crystal & symmetry & method & result & expt. \\
\hline
monoclinic BaTe₆ & P2₁/m & HSE06 & calculated electronic band gap 0.00 eV & - \\
orthorhombic ordered Ba₀.₅Ca₀.₅Mg₅ & Pmmm & r²SCAN & hyperbolic window width 0.00 eV; average interband ε₂ between 800 and 2500 nm 38 & - \\
triclinic Mg₄Ag₂Zn₂Ga & P1̄ & r²SCAN & unscreened Drude plasma energy 5.38 eV; smallest principal value of unscreened ħω_p 4.42 eV; energy of the lowest-lying plasmon 10.86 eV; plasmonic figure of merit −ε′/ε″ at 633 nm 0.95; solar energy absorption of an opaque layer 23 %; luminous transmittance T_lum for a 10 nm thin film 15 % & - \\
Ti6WIn & R-3m & r²SCAN & Vzz at the W nucleus 15.0 ×10²¹ V/m²; (Vxx − Vyy)/Vzz at the W site 0.00; Vzz at the In nucleus 0.50 ×10²¹ V/m²; (Vxx − Vyy)/Vzz at the In site 0.00; abs(CQ) for In 9.43 MHz; highest ν_NQR(In) 1.57 MHz & - \\
tetragonal Pd₁₂Al₃Sb & P4/mmm & r²SCAN & N_4d(EF) of Pd in states/(eV·Pd atom) 0.65; N_3p(EF) of Al in states/(eV·Al atom) 0.17; N_5s(EF) of Sb in states/(eV·Sb atom) 0.031; N_5p(EF) of Sb in states/(eV·Sb atom) 0.27 & - \\
tetragonal CsK₂Ag₂Cl₇ & I4/mmm & r2SCAN+rVV10 & Bader partial charge averaged over Cs sites 0.87 e; Bader partial charge averaged over K sites 0.88 e; Bader partial charge averaged over Ag sites 0.83 e; Bader partial charge averaged over Cl sites -0.61 e & - \\
ferruccite (NaBF4) & Cmcm & r²SCAN & elastic stiffness constant C11 63.9 GPa; elastic stiffness constant C12 16.1 GPa; elastic stiffness constant C13 4.1 GPa; elastic stiffness constant C22 53.8 GPa; elastic stiffness constant C23 14.5 GPa; elastic stiffness constant C33 75.4 GPa & - \\
Ba9La3Mg5Nb7O36 & Pmm2 & r²SCAN & r2SCAN band gap before spin-orbit correction 3.02 eV & - \\
Y3Sc3Ni & C2/m & r²SCAN & number of electrons per f.u. not assigned to any atom 0.20 & - \\
monoclinic Rb₂Co₂NpS₄ & C2/m & r²SCAN & abs(CQ) for Co 55.0 MHz; highest ν_NQR(Co) 11.8 MHz & - \\
trigonal CaAgScCl₆ & P3̄1c & r2SCAN+rVV10 & electron band mass 2.30 m0 & - \\
La3Ni2As2N3 & I4/mmm & r²SCAN & Im ε_inter at ħω = 3 eV 9.1; Im ε_inter at ħω = 5 eV 6.3 & - \\
monoclinic Ba₂Sr₈Mg & C2/m & r²SCAN & elastic stiffness constant C11 27.0 GPa; elastic stiffness constant C12 6.1 GPa; elastic stiffness constant C13 3.1 GPa; elastic stiffness constant C22 24.4 GPa; elastic stiffness constant C23 5.9 GPa; elastic stiffness constant C33 25.8 GPa & - \\
monoclinic C₅H₁₃Cl₃N₂Zn & P2₁ & r2SCAN+rVV10 & mean atomic volume 10.6 Å³/atom & volume = 11.21 Å³/atom (293 K, diffraction) \\
Mn3Ta2Se8 & Pbam & r²SCAN & μ_0M_s 0.35 T; spin polarization P at the Fermi energy -100 % & - \\
orthorhombic Hf₃Ni₂Cu & Cmmm & r²SCAN & Vzz at the Ni nucleus -0.53 ×10²¹ V/m²; (Vxx − Vyy)/Vzz at the Ni site 0.95; abs(CQ) for Ni 2.09 MHz; highest ν_NQR(Ni) 1.19 MHz; Vzz at the Cu nucleus -0.88 ×10²¹ V/m²; (Vxx − Vyy)/Vzz at the Cu site 0.62 & - \\